DFT results

WZ gallium arsenide, (10-10) surface plane, t_film = 10.4 Å | PBE | electron affinity (EA): 3.71 eV [lab value: GaAs (F-43m): electron affinity 4.07 eV (p-type)]
Al3Ta3C5 (space group Cm, no. 8) | PBEsol | electronic DOS in a window of about ±0.4 eV centered on the Fermi energy: 0.283 states/eV per atom
PtTiSe4 (space group C2/m, no. 12) | PBE+D3(BJ) | electronic DOS in a window of about ±0.4 eV centered on the Fermi energy: 0.400 states/eV per atom | unscreened plasma energy averaged over polarisation directions: 1.723 eV | ρ0λ averaged over transport directions: 59.52 10⁻¹⁶ Ω m²
Pt2Pd3Sr (space group Cmmm, no. 65) | PBEsol | density ρ: 12.16 g/cm^3 | average distance from each atom to its closest neighbor: 2.743 Å | a: 5.354 Å | lattice constant b: 9.306 Å | lattice parameter c: 4.370 Å | mean separation ⟨d⟩ between platinum and its 6 closest neighbors: 2.674 Å
α-lead fluoride, (001) surface plane, t_film = 11.5 Å | HSE06@PBE | calculated band gap: 5.63 eV [lab value: bulk PbF2 (CaF2 type, Fm-3m): band gap 5.0 eV (approximate)]
GaIn2As3 (space group P3m1, no. 156) | PBE | volume: 27.6 A^3/atom
β-Cu2HgI4 (space group I-42m) | PBE | volume: 35.0 A^3/atom [lab value: volume 32.45 Å³/atom (diffraction)]
Sn4Ni4AuAg (space group Pm, no. 6), As substituting for Sn (As_Sn) (site 2 of 4), 25% As substitution | PBEsol | electronic DOS in a window of about ±0.4 eV centered on the Fermi energy: 0.393 states/eV per atom
Ca4GeN4 (space group P21/c, no. 14), Sb substituting for Ge (Sb_Ge), 1-in-4 replacement | PBEsol | ΔE_sub: 2.26 eV
ordered Ga0.75Al0.25As (space group Pm, no. 6) | PBE (remark: doubtful: it includes the strain energy of another functional's geometry) | heat of formation: -0.37 eV per atom
ordered CdS0.75Te0.25 (space group P3m1, no. 156), As substituting for S (As_S) (site 2 of 3), 1-in-12 replacement | r2SCAN+D3(BJ) (remark: doubtful: it includes the strain energy of another functional's geometry) | ΔE_sub: 2.02 eV
Ta2NbC3 (space group P-62m), (10-11) surface, 10.0 Å film | PET-OMat-S (machine-learned potential) | specific surface energy: 2.20 J/m^2
ordered In0.5Ga0.5Se (space group P-3m1, no. 164) | MACE-MPA-0+D3(BJ) (machine-learned potential) | lowest ω_opt(Γ) (< 0 if imaginary): 20.52 cm^-1
α-TiNI (space group Pmmn), sheet, 1 layer | LDA | heat of formation: -1.61 eV per atom
Sr, (10-10) film, about 11 Å thick, with Mg for the outermost Sr | r²SCAN | electronic DOS in a window of about ±0.2 eV centered on the Fermi energy: 1.116 states/eV per atom
chalcopyrite BeSiAs2 (space group I-42d), (110) surface, 7.5 Å film | r²SCAN | average distance from each atom to its closest neighbor: 2.252 Å | slab thickness between the outermost nuclei: 6.165 Å | separation of the closest pair of atoms: 2.193 Å